{"compound": "PtBi2", "space_group": "P31m", "method": "LDA", "density of states within about 0.4 eV of the Fermi level [states/eV per atom]": 0.412}
{"compound": "monoclinic Al2Si2O7(001) surface", "space_group": "C2/c, no. 15", "system": "4.4 Å film", "method": "PBE", "ionization energy [eV]": 6.10}
{"compound": "Cu", "space_group": "Fm-3m", "system": "(111) surface, 8.4 Å film", "method": "rSCAN", "work function [eV]": 4.92, "observed": "work function 4.86 eV (single crystal, (111) face, photoelectric)"}
{"compound": "Al4Se3S", "space_group": "P3m1", "system": "Cd substituting for Al (site 2 of 4), under +3% of biaxial strain in the (0001) plane, 1 in 16", "method": "PBE+D3(BJ)", "remark": "doubtful: the moment doesn't fit the electron count, so bands are partly filled on this k-mesh", "net spin moment of the cell [μB]": 0.564, "largest spin moment on one atom [μB]": 0.048}
{"compound": "tetragonal tungsten silicide(001) surface", "system": "7.8 Å film", "method": "PBEsol", "work function [eV]": 4.54, "observed": "WSi2 (I4/mmm): work function 4.62 eV"}
{"compound": "trigonal MoSiC2", "space_group": "P3m1, no. 156", "system": "neutral vacancy on the Mo sublattice (site 1 of 2), 32-atom cell", "method": "PBE", "remark": "doubtful: the cell isn't fully relaxed", "density of states within about 0.4 eV of the Fermi level [states/eV per atom]": 0.445}
{"compound": "rhombohedral scandium sesquioxide(11-20) surface", "space_group": "R3m, no. 160", "system": "10.2 Å film", "method": "PBE", "remark": "doubtful: it includes the strain energy of another functional's geometry", "surface energy [J/m²]": 0.70}
{"compound": "tetragonal Ca3Sr5", "space_group": "I4/mmm, no. 139", "system": "Zr atom occupying a Ca lattice site (next to 2 Ca and 10 Sr), 1 in 12", "method": "PBE", "lattice constant a [Å]": 8.236, "lattice constant c [Å]": 11.44, "mean distance from the doped site to its 12 nearest neighbours [Å]": 3.947, "change in volume per atom [%]": -2.550}
{"compound": "monoclinic hafnium zirconate(010) surface", "space_group": "P2_1/m, no. 11", "system": "3.6 Å film", "method": "PBEsol", "electron affinity [eV]": 2.57}
{"compound": "CuAl2", "system": "(110) surface slab, about 12 Å thick, with Sn for the outermost Al", "method": "PBEsol", "density of states within about 0.2 eV of the Fermi level [states/eV per atom]": 0.321}
{"compound": "orthorhombic IrNiSi2(100) surface", "space_group": "Pmn2_1, no. 31", "system": "5.2 Å film", "method": "PBEsol", "surface energy [J/m²]": 2.22}
{"compound": "AuCu3-type YIn3", "space_group": "Pm-3m", "system": "(111) surface, 10.5 Å film", "method": "PBEsol", "remark": "doubtful", "density of states within about 0.2 eV of the Fermi level [states/eV per atom]": 0.484}
{"compound": "monoclinic SnSiGe2", "space_group": "Pm, no. 6", "system": "neutral native Si interstitial, 24-atom cell", "method": "PW91", "density of states within about 0.4 eV of the Fermi level [states/eV per atom]": 0.159}
{"compound": "InAlN2", "space_group": "P3m1", "system": "Sn substituting for In (site 3 of 3), 1 in 9", "method": "PBEsol", "substitution energy [eV]": 0.84}
{"compound": "hexagonal zirconium(III) nitride", "space_group": "P6_3/mmc, no. 194", "system": "Hf atom occupying a Zr lattice site, 5.56% Hf", "method": "r2SCAN", "density of states within about 0.4 eV of the Fermi level [states/eV per atom]": 0.257}
{"compound": "rhombohedral Zn3Hg2S4Se(11-20) surface", "space_group": "R3m, no. 160", "system": "4.0 Å film", "method": "r2SCAN", "ionization energy [eV]": 6.01}
{"compound": "rutile SnO2", "space_group": "P42/mnm", "system": "(100) surface, 9.5 Å film", "method": "revPBE", "remark": "doubtful: it includes the strain energy of another functional's geometry", "surface energy [J/m²]": 0.88}
{"compound": "cubic perovskite caesium calcium fluoride", "space_group": "Pm-3m, no. 221", "system": "neutral O interstitial, 35-atom cell, from the pure elements", "method": "PBE", "formation energy [eV]": 2.76}
{"compound": "orthorhombic IrSbTe", "space_group": "Pca2_1, no. 29", "method": "r2SCAN", "remark": "doubtful: it includes the strain energy of another functional's geometry", "formation energy [eV per atom]": -0.50}
{"compound": "rutile titanium(IV) oxide", "system": "neutral H interstitial, 24-atom cell", "method": "LDA", "largest shift of a host atom [Å]": 0.275}
{"compound": "orthorhombic NbTaAsP(100) surface", "space_group": "Imm2, no. 44", "system": "10.1 Å film", "method": "PBE", "work function [eV]": 4.68}
{"compound": "orthorhombic copper antimony disulphide", "space_group": "Pnma, no. 62", "method": "PBEsol", "lattice constant a [Å]": 6.010, "lattice constant b [Å]": 3.768, "lattice constant c [Å]": 14.14, "observed": "a = 6.016, b = 3.797, c = 14.499 Å (powder XRD, on the paper's own axes)"}
{"compound": "PbGeS3", "system": "nanosheet", "method": "PBEsol", "ionization energy [eV]": 5.88}
{"compound": "rhombohedral Al2YLaO6", "space_group": "R32, no. 155", "system": "Ge atom occupying an Al lattice site, 1 in 8", "method": "PBEsol", "remark": "doubtful", "net spin moment of the cell [μB]": 0.401, "largest spin moment on one atom [μB]": 0.024}